Simulation summary

Compound  Symmetry  Case  Theory  Result  measured
La6 Mn1 Te2  P-62m, no. 189  double counting: fixed, bands: r2scan, kelvin: 600  r2SCAN+DMFT at 600 K with a fixed double counting, paramagnetic  gap in the paramagnetic DMFT spectral function 0.0 eV; long-time μ_loc (DMFT) 3.01 μB; DMFT local moment μ_loc (instantaneous) 3.34 μB  -
Fe2 Ge2 Y1  I4/mmm, no. 139  double counting: fixed, bands: r2scan, kelvin: 600  r2SCAN+DMFT at 600 K with a fixed double counting, paramagnetic  gap in the paramagnetic DMFT spectral function 0.0 eV; largest long-lived local moment along one axis in paramagnetic DMFT 1.44 μB; max. local √⟨m_z²⟩ (DMFT) 2.18 μB  Fe2 Ge2 Y1 (I4/mmm): band gap = 0 eV (a metal, no gap)